According to GGA-PBEsol, Al$_2$GaLu$_2$N$_5$ (I$\bar{4}$m2, No. 119) has a volume of 12.9 Å³ per atom.
At the rVV10 level, ZrSe$_3$ (P2$_1$/m, No. 11) ((001) plane strained biaxially by -1.5%) shows a volume of 24.3 Å³ per atom. In experiments on unstrained ZrSe3 (P21/m), the volume is 23.74 Å³/atom (diffraction).
At the mBEEF level, Cu$_2$Ba (P6/mmm, No. 191) shows a volume of 25.1 Å³ per atom.
At the HSE12s level, Ni$_2$YbSi$_2$ (I4/mmm, No. 139) shows a volume of 15.1 Å³ per atom.
At the DFT-LDA level, Al$_2$Ag$_2$SSe$_3$ (C2, No. 5) shows a volume of 22.5 Å³ per atom.
At the DFT-LDA level, Sc2SbP (P63/mmc) shows a volume of 20.6 Å³ per atom.
According to DFT-LDA, 3C-SiC (F-43m) has a volume of 10.1 Å³ per atom. Experiment gives it a volume of 10.35 Å³/atom (diffraction).
According to GGA-PBEsol, BiAlMg$_2$O$_6$ (R3, No. 146) has a volume of 10.8 Å³ per atom.
At the r2SCAN+D3(BJ) level, Ti6Al2O (Fm-3m) shows a volume of 14.7 Å³ per atom.
According to vdW-DF3-opt2, Y$_2$AsN (P4/mmm, No. 123) (P = 2.5 GPa) has a volume of 19.2 Å³ per atom.
At the r2SCAN+SOC level, ZnTa (P4/mmm, No. 123) shows a volume of 15.7 Å³ per atom.
According to r²SCAN, Y2La4Pd3Pt3 (I4/mmm) has a volume of 23.4 Å³ per atom.
At the r2SCAN+SOC level, Au$_4$Sc$_2$HgAgSi$_4$ (Imm2, No. 44) shows a volume of 17.9 Å³ per atom.
According to GGA-PBEsol, NbTa$_2$N$_3$ (P$\bar{6}$2c, No. 190) has a volume of 11.2 Å³ per atom.
According to rev-vdW-DF2, Zn$_2$Ni$_3$Cr (P4/mmm, No. 123) has a volume of 11.5 Å³ per atom.
At the GGA-PBEsol level, AlRh (Cmme, No. 67) shows a volume of 13.7 Å³ per atom.
According to AM05, L11 PdPt (R$\bar{3}$m, No. 166) has a volume of 14.6 Å³ per atom.
At the GGA-PBEsol level, Mg$_2$SiTe$_2$Se$_2$ (Fmm2, No. 42) shows a volume of 29.8 Å³ per atom.
At the HISS level, KRb3Li2Bi2 (Pm) shows a volume of 40.5 Å³ per atom.
According to optB88-vdW, HfTe$_2$ (P6$_3$mc, No. 186) has a volume of 32.2 Å³ per atom.
According to r2SCAN+SOC, InB$_4$NP$_4$ (R3m, No. 160) has a volume of 12.5 Å³ per atom.
According to HSE, Rh$_3$BaB$_2$ (P6/mmm, No. 191) ((0001) plane strained biaxially by +2%) has a volume of 14.3 Å³ per atom.
At the PET-OMAD-S (machine-learned potential) level, CuAuBa$_2$ (R3m, No. 160) shows a volume of 38.0 Å³ per atom.
According to DFT-LDA, 1T-HfSe$_2$ (P$\bar{3}$m1, No. 164) ((0001) plane strained biaxially by -1.2%) has a volume of 22.7 Å³ per atom.
At the vdW-DF3-opt2 level, NiAs-type IrSb (+3.6% uniaxial deformation along [1$\bar{1}$00]) shows a volume of 19.9 Å³ per atom.
At the HSE level, Ir$_2$HfAl (Fm$\bar{3}$m, No. 225) shows a volume of 15.6 Å³ per atom.
At the r²SCAN level, LuRbS$_2$ (P6$_3$/mmc, No. 194) shows a volume of 26.1 Å³ per atom. Experimentally, LuRbS2 (R-3m) has a volume of 26.25 Å³/atom (293 K, diffraction).
At the GGA-PBEsol level, MnGaSn (I4mm) (remark: not the ground state) shows a volume of 15.9 Å³ per atom.
At the r²SCAN level, Pd$_2$LuBaP$_2$ (C2/m, No. 12) shows a volume of 21.0 Å³ per atom.
At the r²SCAN level, chalcopyrite AlCuS$_2$ (I$\bar{4}$2d, No. 122) ((110) plane strained biaxially by +3%) shows a volume of 19.1 Å³ per atom. As measured, unstrained AlCuS2 (I-42d) has a volume of 18.57 Å³/atom (diffraction).
According to HSE, Mn$_2$B (I4/mcm, No. 140) has a volume of 8.3 Å³ per atom. Measurements on it find a volume of 9.29 Å³/atom (diffraction).
According to SevenNet-0 (machine-learned potential), Ag$_2$NaPd$_3$O$_6$ (P2/m, No. 10) has a volume of 14.1 Å³ per atom.